We ran DFT (PBEsol) on Tl2CsScF6 (space group I4/m, no. 87) (at 8 GPa) and found that its effective mass of electrons is 0.46 m0.
When SrGeO3 (space group R32) is calculated with DFT (PBE), the effective mass of electrons is 0.35 m0.
We ran DFT (PBEsol) on monoclinic aluminum indium nitride Al$_{3}$InN$_{4}$ (space group Cm) (+0.75% axial strain in the [010] direction) and found that its effective mass of electrons is 0.24 m0.
We ran r²SCAN+rVV10 on monoclinic Sn$_{2}$Ge$_{6}$Se$_{5}$Te$_{3}$ (space group Pm) and found that its effective mass of electrons is 0.30 m0.
We ran DFT (PBEsol) on monoclinic copper cadmium tin oxide Cu$_{2}$CdSnO$_{4}$ (space group C2/m) (-1% (001) biaxial strain) (remark: doubtful: the gap is so narrow that the bands may be inverted) and found that its effective mass of electrons is 0.48 m0.
Experiment gives unstrained CdGa2Se4 (I-4) an electron mass of 0.14 m_e (single crystal, 13 K, analysis of measured exciton spectra). When defect chalcopyrite CdGa2Se4 (space group I-4) (-0.75% biaxial strain in the (110) plane) is calculated with PBE+D3, the effective mass of electrons is 0.14 m0.
We ran vdW-DF on tetragonal barium calcium tungsten oxide Ba$_{2}$CaWO$_{6}$ (space group I4/m) (remark: doubtful) and found that its effective mass of electrons is 0.92 m0.
We ran r²SCAN+D3(BJ)-ATM on rhombohedral cesium bismuth tantalum chloride Cs$_{4}$BiTaCl$_{12}$ (space group R$\bar{3}$m) (-1% (0001) biaxial strain) (remark: doubtful: the result may have an error that comes from the set-up or the analysis) and found that its effective mass of electrons is 3.66 m0.
We ran r2SCAN meta-GGA on rhombohedral gold aluminum oxide AuAlO$_{2}$ (space group R$\bar{3}$m) and found that its effective mass of electrons is 0.57 m0.
When tetragonal barium strontium titanium oxide BaSrTi$_{2}$O$_{6}$ (space group P4mm) (+3% (001) biaxial strain) is calculated with optB88-vdW, the effective mass of electrons is 0.63 m0.
When monoclinic hafnium zirconium sulfide Hf$_{3}$Zr$_{2}$S$_{10}$ (space group C2/m) is calculated with PBE+D3(BJ) (remark: doubtful), the effective mass of electrons is 0.58 m0.
We ran DFT (PBE) on trigonal Cd$_{3}$S$_{2}$Se (space group P3m1) (+1.5% (0001) biaxial strain) and found that its effective mass of electrons is 0.09 m0.
When trigonal magnesium zinc oxide MgZn$_{3}$O$_{4}$ (space group P3m1) (+1% (0001) biaxial strain) is calculated with r2SCAN meta-GGA, the effective mass of electrons is 0.24 m0.
We ran DFT (PBE) on tetragonal barium tin hafnium oxide BaSnHf$_{2}$O$_{6}$ (space group I$\bar{4}$2m) (remark: doubtful) and found that its effective mass of electrons is 0.44 m0.
When YScInN3 (space group P3m1) (+1.5% shear strain between [11-20] and [1-100]) is calculated with DFT (PBE) (remark: doubtful), the effective mass of electrons is 0.47 m0.
When tetragonal lutetium bismuth aluminum oxide LuBiAl$_{2}$O$_{6}$ (space group P4/mmm) is calculated with r2SCAN meta-GGA, the effective mass of electrons is 0.36 m0.
When rhombohedral Ge$_{9}$Si$_{5}$ (space group R3m) is calculated with GFN1-xTB (tight binding) (remark: doubtful: the gap is so narrow that the bands may be inverted), the effective mass of electrons is 0.33 m0.
We ran r2SCAN meta-GGA on cubic perovskite CaSnO$_{3}$ (space group Pm$\bar{3}$m) and found that its effective mass of electrons is 0.23 m0.
We ran DFT (PBE) on monoclinic yttrium indium aluminum nitride YIn$_{2}$Al$_{2}$N$_{5}$ (space group Cm) (+1% axial strain in the [010] direction) and found that its effective mass of electrons is 0.22 m0.
In experiments on unstrained AlAs (F-43m), the electron mass is 0.34 m_e (300 K, density-of-states, per valley). When wurtzite AlAs (space group P6$_{3}$mc) (same cell size and shape as GaAs) is calculated with DFT (PBEsol), the effective mass of electrons is 0.30 m0.
When trigonal indium gallium aluminum nitride In$_{2}$Ga$_{3}$AlN$_{6}$ (space group P3m1) is calculated with DFT (PBE), the effective mass of electrons is 0.10 m0.
When W3MoS6Se2 (space group Imm2) (-1% biaxial strain in the (010) plane) is calculated with GFN1-xTB (tight binding) (remark: doubtful), the effective mass of electrons is 0.95 m0.
When trigonal CdBe$_{3}$S$_{2}$Se$_{2}$ (space group P3m1) is calculated with DFT (PBEsol) (remark: doubtful), the effective mass of electrons is 0.31 m0.
We ran DFT (PBE) on tetragonal lanthanum lutetium aluminum oxide LaLuAl$_{2}$O$_{6}$ (space group I$\bar{4}$2m) (at p = 6 GPa) and found that its effective mass of electrons is 0.71 m0.
When trigonal WMo$_{3}$Se$_{2}$Te$_{6}$ (space group P3m1) (+1.5% (0001) biaxial strain) is calculated with rev-vdW-DF2, the effective mass of electrons is 0.78 m0.
We ran DFT (PBE) on monoclinic Cd$_{2}$SSe (space group Cm) ((100) biaxial strain, ε$_{∥}$ = +1%, ε$_{⊥}$ = 0) and found that its effective mass of electrons is 0.08 m0.
When tetragonal copper zinc titanium selenide Cu$_{2}$ZnTiSe$_{4}$ (space group I$\bar{4}$2m) is calculated with DFT (PBE), the effective mass of electrons is 1.15 m0.
We ran revPBE on CsSnClI2 (space group Pmmm) and found that its effective mass of electrons is 0.78 m0.
When trigonal indium gallium aluminum nitride InGa$_{3}$Al$_{2}$N$_{6}$ (space group P3m1) (-1% (11$\bar{2}$0) biaxial strain) is calculated with DFT (PBEsol), the effective mass of electrons is 0.21 m0.
When KNaNb2O6 (space group R3m) (+3.6% shear strain between [0001] and [1-100]) is calculated with r2SCAN meta-GGA, the effective mass of electrons is 0.64 m0.
We ran GLLB-SC on trigonal Zr$_{2}$S$_{3}$Se (space group P3m1) and found that its effective mass of electrons is 0.66 m0.
When SnSi4Ge5 (space group I-4) is calculated with AM05 (remark: doubtful), the effective mass of electrons is 0.27 m0.